Simulation summary

GeP (space group C2/m, No. 12), two-dimensional structure, 1 monolayer
functional: PBE+D3(BJ)
electron affinity: 4.0 eV

zirconium nickel zinc germanide (Zr₂NiZnGe₂) (space group Immm, No. 71), (010)-oriented surface, d_slab = 5.7 Å
functional: SevenNet-l3i5 (machine-learned potential)
surface energy γ: 1.6 J/m²

cadmium zinc oxide (CdZnO₂) (space group P3m1, No. 156), neutral F in an interstitial position (Fᵢ), periodic cell with 36 atoms
functional: LDA
remark: doubtful
net magnetic moment of the simulation cell (spin only): 0.064 Bohr magnetons
maximum local spin moment: 0.004 Bohr magnetons

C15 YAl₂, neutral Y monovacancy (V_Y), periodic cell with 48 atoms
functional: r²SCAN+D3(BJ)-ATM
remark: doubtful: the average over energy may be far from the value at the Fermi level itself, and can even change the other way
density of states N(E) averaged over approximately E_F ± 0.4 eV: 0.466 states/eV per atom

hafnium titanium nitride (HfTi₃N₂) (space group Amm2, No. 38), (010)-oriented surface, d_slab = 7.0 Å
functional: PBE
density of states N(E) averaged over approximately E_F ± 0.2 eV: 0.839 states/eV per atom

cadmium zinc indium oxide (CdZn₂In₂O₆) (space group R3m, No. 160), Au on the Zn site (Au_Zn) (site 1 of 2), 1/8 substitution
functional: PBEsol+D3(BJ)
remark: doubtful: the moment doesn't fit the electron count, so bands are partly filled on this k-mesh
net magnetic moment of the simulation cell (spin only): 0.556 Bohr magnetons
maximum local spin moment: 0.235 Bohr magnetons

Ni-Ga-Bi compound Ni₂GaBi (space group Pmn2₁, No. 31)
functional: LDA
remark: doubtful: the k-mesh, or the interpolation on it, may be too coarse
density of states N(E) averaged over approximately E_F ± 0.2 eV: 0.600 states/eV per atom

Sc2TaNbO8 (space group Immm), (001) surface, 10.3 Å film
functional: PBE
remark: doubtful: it includes the strain energy of another functional's geometry
surface energy γ: 0.5 J/m²

BiSbSe2Te, neutral Se vacancy (next to 1 Bi and 2 Sb) in a sheet, 20-atom cell
functional: PBEsol
remark: doubtful
electron affinity: 4.6 eV

MoCrO4 (space group Cmmm), (100) surface, 13.0 Å film
functional: PBE
remark: not the ground state
net magnetic moment μ: 0.5 Bohr magnetons per atom

wurtzite GaP, (101̄0)-oriented surface, d_slab = 10.1 Å
functional: LDA
remark: doubtful: it includes the strain energy of another functional's geometry
surface energy γ: 0.9 J/m²
experiment: GaP (zinc-blende, F-43m): surface energy = 1.9 J/m² ((110) face)

W2S3Se (space group Cm)
functional: GLLB-SC
directionally averaged hole effective mass (harmonic mean): 0.690 mₑ

Ge₄S₂SeTe (space group Pm, No. 6)
functional: LDA
directionally averaged hole effective mass (harmonic mean): 0.369 mₑ

hafnium zirconium tantalum selenide (HfZrTaSe₆) (space group P312, No. 149)
functional: rev-vdW-DF2
theoretical E_g: 0.0 eV

In₅GaN₃As₃ (space group P31m, No. 157)
functional: LDA
cell parameter a: 6.500 Å
lattice parameter c: 6.501 Å

Zr2CN (space group P4/mmm)
functional: PBE
remark: doubtful: it includes the strain energy of another functional's geometry
alloy formation enthalpy from the Fm3̄m parent compounds ZrN and ZrC: -48.61 meV/atom

Zn₂PI (space group R3m, No. 160)
functional: PBE+D3(BJ)
conduction-band effective mass: 0.16 mₑ

gallium aluminum arsenide (GaAlAs₂) (space group P1, No. 1), Hg on the Ga site (Hg_Ga) (site 1 of 3), 1/6 substitution
functional: r²SCAN+D3(BJ)
remark: doubtful: it includes the strain energy of another functional's geometry
substitutional energy: 1.9 eV

CSi₃ (space group P4̄m2, No. 115), neutral Si monovacancy (V_Si) (next to 4 Si), periodic cell with 32 atoms
functional: PBEsol
density of states N(E) averaged over approximately E_F ± 0.4 eV: 0.116 states/eV per atom

antiperovskite Ca₃NBi (space group Pm3̄m, No. 221)
functional: LDA
remark: doubtful: the gap is so narrow that the bands may be inverted
conduction-band effective mass: 0.11 mₑ

ThCr2Si2-type SrCo₂P₂
functional: PBEsol
V/N: 16 Å^3/atom
experiment: volume = 16.71 Å³/atom (diffraction)

GaTe, sheet
functional: PBEsol
electron affinity: 3.8 eV

FeB-type TiSi (space group Pnma), (001) surface, 10.0 Å film
functional: rev-vdW-DF2
remark: doubtful: it includes the strain energy of another functional's geometry
surface energy γ: 2.7 J/m²

Cs2PtC2 (space group P-3m1), (11-20) surface, 8.6 Å film
functional: HSE06@PBE
electron affinity: 1.5 eV